Simulation summary

Sc₂Zr₃Hg₄B₈ (P3̄m1, no. 164)
functional: DFT (r2SCAN)
net moment: 0.0 μB per atom

Sr₂₄B₇N₂₃ (P4mm, no. 99)
functional: DFT (r2SCAN)
volume: 18 Å³ per atom

TlGeCl₃ (P2₁2₁2₁, no. 19)
functional: r²SCAN+rVV10
energy of formation: -1.1 eV per atom

CuP₂ (P2₁/c, no. 14)
functional: DFT (r2SCAN)
electronic permittivity by r2SCAN: 14.63
experiment: CuP2 (monoclinic, P21/c): electronic permittivity 10.5 (film, 300 K, spectroscopic ellipsometry)

FeB-type ThSi
functional: DFT (r2SCAN)
shear modulus: 38 GPa
Young's modulus: 101 GPa

LaMgNTe (P4/nmm, no. 129)
functional: r²SCAN+rVV10
net moment: 0.0 μB per atom

Ta₇C₆ (112) (I4/mmm, no. 139)
functional: DFT (r2SCAN)
surface energy: 2.1 J/m²

CsKBa₄O₅ (P2/m, no. 10)
functional: G₀W₀@r²SCAN
calculated band gap by G0W0: 2.65 eV